Calculations on ordered ZnSn$_{0.5}$Si$_{0.5}$O$_{3}$ (R3) (-1.2% biaxial strain in the (0001) plane) with mBJ yield a calculated lowest direct band-gap energy E$_{dir}$ of 4.576 eV. Calculations on orthorhombic nickel monogermanide with DFT (LDA) yield an E$_{f}$ of -0.31 eV atom⁻¹. With DFT-PBE, we obtain for Pt8GeSi7 (Cm) a cell volume per atom of 15.6 Å3/atom. With PBE+D3(BJ), we obtain for silicon(IV) sulfide (Pa$\bar{3}$) a cell volume per atom of 15.3 Å3/atom. In experiments on SiS2 (I-42d), the volume is 21.34 Å³/atom (diffraction). With DFT-PBEsol, we obtain for cassiterite (tin(IV) oxide) (+2.4% biaxial strain in the (110) plane) a unit-cell edge length a of 4.806 Å, a c lattice constant of 3.289 Å, a mass density of 6.592 g/cm^3, an average nearest-neighbor distance of 2.082 Å, a smallest first-neighbour distance of tin of 2.058 Å and a distance from Sn to its farthest first-shell neighbor of 2.121 Å. In experiments on unstrained SnO2 (P42/mnm), a = 4.72, c = 3.17 Å. In experiments on unstrained SnO2 (cassiterite, P42/mnm), the density is 6.95 g/cm³ (single crystal). With DFT-PBEsol, we obtain for a sheet of WSSe (-1.6% biaxial strain in its plane) a lowest zone-center optical phonon frequency (negative if imaginary) of 203.5 cm-1. With DFT-PBE, we obtain for ThCr2Si2-type SrPd$_{2}$Sb$_{2}$ (I4/mmm) (+0.75% biaxial strain in the (001) plane) a cell volume per atom of 24.8 Å3/atom. With DFT-r2SCAN, we obtain for Zr$_{3}$MoN$_{4}$ (Cmmm) (at 12 GPa) an average DOS within approximately ±0.2 eV of the Fermi level of 0.262 states/eV per atom. With DFT-PBEsol, we obtain for WCu (Cmmm) (on the lattice of WAg) a calculated band gap E$_{g}$ of 0.00 eV. Calculations on CrB-type NdGa with DFT-PBE yield a distance from Ga to its farthest first-shell neighbor of 2.632 Å. With GLLB-SC, we obtain for HfSiC$_{2}$ (P3m1) (remark: doubtful) a harmonic mean of the directional hole effective masses of 0.625 m_0. With rSCAN, we obtain for ordered W$_{0.5}$Mo$_{0.5}$S$_{0.75}$Se$_{1.25}$ (P3m1) (+1.5% biaxial strain in the (0001) plane) a CBM effective mass of 0.70 m_0. Calculations on CdZnTe2 (P3m1) with PET-OMat-S (machine-learned potential) yield a cell volume per atom of 32.9 Å3/atom. With GFN1-xTB (tight binding), we obtain for wurtzite gallium monophosphide (P6$_{3}$mc) (+0.8% biaxial strain in the (10-10) plane) an E(ε) − E(0) of 1.257 meV per atom and an average in-plane normal stress (+ tensile, − compressive) of 1.114 GPa. With DFT (LDA), we obtain for ordered Hg$_{0.25}$Zn$_{0.75}$Te (Amm2) (-1% uniaxial strain along [010]) a harmonic mean of the directional hole effective masses of 0.126 m_0, an E(ε) − E(0) of 0.569 meV per atom and a uniaxial stress (+ tensile, − compressive) of -0.633 GPa. With PET-OMat-S (machine-learned potential), we obtain for LiCo$_{2}$S$_{2}$O$_{2}$ (Cm) (+2.4% biaxial strain in the (001) plane) a cell volume per atom of 12.7 Å3/atom. Calculations on Ir$_{3}$Se$_{8}$ (R$\bar{3}$) with PW91 (remark: doubtful) yield an average DOS within approximately ±0.4 eV of the Fermi level of 0.289 states/eV per atom. With SevenNet-0 (machine-learned potential), we obtain for Ba$_{2}$GeTe$_{3}$ (P$\bar{3}$m1) a lowest zone-center optical phonon frequency (negative if imaginary) of -93.19 cm-1. Calculations on CsSnI$_{2}$Br perovskite (P4/mmm) with MACE-MPA-0 (machine-learned potential) yield an E$_{f}$ of -1.20 eV atom⁻¹. With DFT-PBEsol, we obtain for Co3Ni3Cu2 (Pmm2) (-1% biaxial strain in the (100) plane) a cell volume per atom of 10.5 Å3/atom. With DFT (LDA), we obtain for Ca2ZnO3 (Immm) (+3.6% biaxial strain in the (001) plane) a calculated band gap E$_{g}$ of 2.20 eV. With GFN1-xTB (tight binding), we obtain for 10H-carborundum (P3m1) (+3.6% uniaxial strain along [1-100], other dimensions held) a calculated band gap E$_{g}$ of 2.22 eV. When unstrained SiC (2H, P63mc) is measured, the band gap is 3.35 eV (indirect). With MACE-MPA-0 (machine-learned potential), we obtain for RuRhNiAl$_{3}$ (P4mm) a C$_{44}$ of 107.3 GPa, a Voigt-Reuss-Hill Poisson ratio ν$_{VRH}$ of 0.263, a v$_{L}$ (polycrystal) of 6.667 km/s, a v$_{t}$ (polycrystal) of 3.783 km/s and an elastic Debye temperature θ$_{D}$ of 531.4 K. Calculations on Sr$_{7}$Ni$_{2}$MnO$_{12}$ (C2) with PBE+U yield a maximum site-projected spin moment of 3.870 Bohr magnetons.